We ran B3LYP on senarmontite (Sb2O3) and found that its a-axis lattice constant is 11.935 Å. In experiments on Sb2O3 (Fd-3m), a = 11.152 Å (senarmontite, cubic, 299 K).
When Rb2CO3 in P21/c is calculated with revPBE+D3, the a-axis lattice constant is 5.969 Å, the lattice parameter b is 10.272 Å, the c is 7.388 Å and the crystallographic angle β is 97.76 degrees.
When Bi2I4O13 in P212121 is calculated with r²SCAN+D3, the a-axis lattice constant is 5.688 Å, the lattice parameter b is 12.338 Å and the c is 16.847 Å. Measurements on it find a = 5.683, b = 12.394, c = 16.849 Å (163 K, diffraction, on the paper's own axes).
We ran r²SCAN+D4 on AuCl3 in P21/c and found that its a-axis lattice constant is 6.527 Å, its lattice parameter b is 11.022 Å, its c is 6.410 Å and its crystallographic angle β is 113.11 degrees. In the lab, it shows a = 6.57, b = 11.04, c = 6.44 Å (X-ray cell quoted from Acta Cryst. 11, on the paper's own axes).
We ran optB88-vdW on Ga4Mn in Im-3m and found that its a-axis lattice constant is 5.607 Å. As measured, it has a = 5.596 Å (cubic PtHg4 type, 300 K, powder X-ray diffraction).
When Mo5Ge3 in P63/mcm is calculated with PBEsol, the a-axis lattice constant is 7.378 Å.
We ran r²SCANh on rhombohedral BiI3 and found that its a-axis lattice constant is 7.682 Å and its c is 21.727 Å. As measured, BiI3 (R-3) has a = 7.525, c = 20.703 Å (trigonal layered).
We ran optB88-vdW on ZrSeS in P3m1 and found that its a-axis lattice constant is 3.736 Å and its c is 6.042 Å.
We ran rVV10 on InBr in Cmcm and found that its a-axis lattice constant is 4.534 Å, its lattice parameter b is 12.456 Å and its c is 4.676 Å. Experimentally, it has a = 4.46, b = 12.39, c = 4.73 Å (diffraction, on the paper's own axes).
We ran r²SCAN+D3 on ZrGeO4 in I41/a and found that its a-axis lattice constant is 4.863 Å and its c is 10.557 Å. Measurements on it find a = 4.871, c = 10.57 Å (scheelite).
We ran RPBE on TmFeO3 in Pnma and found that its a-axis lattice constant is 5.643 Å, its lattice parameter b is 7.722 Å and its c is 5.272 Å. In experiments on it, a = 5.576, b = 7.584, c = 5.251 Å (diffraction, on the paper's own axes).
We ran r²SCAN+rVV10 on hexagonal Na3Sb in P63/mmc and found that its a-axis lattice constant is 5.305 Å and its c is 9.436 Å. Measurements on it find a = 5.355, c = 9.496 Å (Na3As type).